Task: estimate the PBEsol result for ScTi6Nb (space group P-6m2, hexagonal).
Answer: heat of formation 0.06 eV per atom

Q: What does PET-OMAD-S (machine-learned potential) give for Ru2CuAl (space group Pmn2_1, orthorhombic) (+4.5% biaxial strain in the (001) plane, other dimensions held)?
A: The strain energy Es is 70.54 meV per atom and the direction-averaged in-plane stress σip (positive for tension) is 17.81 GPa.

Q: What does PET-MAD-S 1.6 (machine-learned potential) give for Li2GeO3 (space group Cmc21) (-1.6% biaxial strain in the (001) plane)?
A: The mean atomic volume is 10.3 Å³/atom.
In experiments on unstrained Li2GeO3 (Cmc21), the volume is 10.66 Å³/atom (diffraction).

Task: estimate the PBE result for hexagonal close-packed zirconium.
Answer: mean atomic volume 23.4 Å³/atom
Experimentally, it has a volume of 23.28 Å³/atom (diffraction).

Task: estimate the PBEsol result for tantala (Ta2O5) (space group Cmmm, orthorhombic) (-0.5% biaxial strain in the (001) plane).
Answer: wavenumber of the lowest-lying optical phonon at the Brillouin zone centre (negative if imaginary) -25.34 cm⁻¹, relative permittivity εr (electronic contribution, averaged over directions) 5.511 and direction-averaged n(0) 2.348
Measurements on unstrained Ta2O5 (phase not stated) find an electronic permittivity of 4.84 (from refractive index squared) and a refractive index of 2.24 (single crystal, at 514.5 nm).

Q: What does TPSS give for Hf2Cd (space group I4/mmm, tetragonal)?
A: The mean atomic volume is 21.3 Å³/atom.

Q: What does MACE-MPA-0 (machine-learned potential) give for θ-tantalum nitride (-1.2% biaxial strain in the (0001) plane)?
A: The strain energy Es is 7.961 meV per atom and the direction-averaged in-plane stress σip (positive for tension) is -9.835 GPa.

Q: What does PBEsol give for CaBeO4 (space group P21/c)?
A: The vt (polycrystal) is 4.146 km/s and the Debye temperature derived from elastic moduli is 657.1 K.

Q: What does PBEsol give for a freestanding sheet of PtSSe (+3% biaxial strain in its plane)?
A: The strain energy Es is 20.95 meV per atom and the mean normal membrane stress (tension positive) is 2.870 N/m.

Task: estimate the MACE-MPA-0 (machine-learned potential) result for Ca2BiNbO6 (space group Pmm2).
Answer: heat of formation -2.47 eV per atom

Task: estimate the PBE result for a freestanding sheet of niobium diselenide (NbSe2) (+0.75% biaxial strain in its plane).
Answer: avg. NN distance rNN 2.621 Å, distance between the outermost atomic planes 3.339 Å, shortest center-to-vertex distance in the Nb coordination polyhedron 2.621 Å and first-shell Nb bond distance (max.) 2.621 Å

Q: What does HSEsol give for Ti4N4SO (space group Cm, monoclinic) (+4.5% shear strain between [100] and [010])?
A: The calculated smallest direct gap is 2.937 eV.

Task: estimate the revPBE+D3(BJ) result for Cu2NBr (space group C2, monoclinic).
Answer: average electron speed at the Fermi level 2.117 10⁵ m/s

Q: What does SCAN give for ordered Sn0.5Ge0.5 (space group F222, orthorhombic)?
A: The density of states within about 0.2 eV of the Fermi energy is 0.430 states/eV per atom.

Task: estimate the PBE result for a freestanding sheet of niobium ditelluride (NbTe2) (on the lattice of MoTe2).
Answer: calculated electronic band gap 0.00 eV

Q: What does LAK give for α-gallium nitride?
A: The mean atomic volume is 11.8 Å³/atom.
When it is measured, the volume is 11.52 Å³/atom (diffraction).